Calculated properties

AlGaCu2O4 (P-3m1), (0001) in-plane biaxial strain of +1.6% | PBE0 | calculated band gap 3.13 eV [experiment: unstrained CuAl0.5Ga0.5O2 (alloy, R-3m): band gap = 2.84 eV (optical absorption)]
CuNaSe (P6_3/mmc) | WC | calculated band gap 0.00 eV